Calculated properties

With DFT-PBEsol, we obtain for Zn3Mg3GeS8 (space group C2/m, No. 12) (remark: doubtful: the gap is so narrow that the bands may be crossed or inverted) a calculated Eg (direct) of 0.102 eV. Calculations on BiAgOSe (space group P4/nmm, No. 129) with TASK yield a calculated Eg (direct) of 1.473 eV. Calculations on CsMg2GaSe4 (space group I-42m) with DD-r2SCANH yield a calculated Eg (direct) of 2.924 eV. With DFT-HSE06, we obtain for SrCaNI (space group P-3m1) a calculated Eg (direct) of 3.124 eV. With DFT (LDA), we obtain for zinc blende GaN (space group F-43m, No. 216) (+2.4% (110) biaxial strain, out-of-plane dimension fixed) a calculated Eg (direct) of 1.629 eV. Measurements on unstrained GaN (zincblende, F-43m) find a band gap of 3.3 eV (low temperature). With HSE03, we obtain for wurtzite AlAs (at 4 GPa) a calculated Eg (direct) of 2.523 eV. As measured, AlAs (zincblende, F-43m) at ambient pressure has a smallest direct gap of 2.95 eV (300 K). With HSEsol+SOC, we obtain for SrY2O4 (space group Cmcm) (on the lattice of SrSc2O4) a calculated Eg (direct) of 4.519 eV. Experimentally, unstrained SrY2O4 (Pnma) has a band gap of 6.1 eV (vacuum-ultraviolet reflectance). With HSE06+D3, we obtain for tetragonal BiOCl (space group P4/nmm) a calculated Eg (direct) of 4.191 eV. When it is measured, the smallest direct gap is 3.5 eV (298 K, optical absorption). Calculations on HfSeTe (space group P3m1, No. 156) (+2% (0001) biaxial strain) with HSE12s yield a calculated Eg (direct) of 1.460 eV. With DFT-HSE06, we obtain for CdSiP2 (space group I-42d, No. 122) (uniaxial [110] strain of +2.4%) a calculated Eg (direct) of 1.853 eV. Experimentally, unstrained CdSiP2 (I-42d) has a smallest direct gap of 2.65 eV (298 K). With DFT-PBEsol, we obtain for NaBrF2 (space group P63/mmc, No. 194) a calculated Eg (direct) of 1.551 eV. Calculations on Cs2Cd2SSe2 (space group C2/m) (-1% biaxial strain in the (100) plane) with RS-DDH yield a calculated Eg (direct) of 2.887 eV.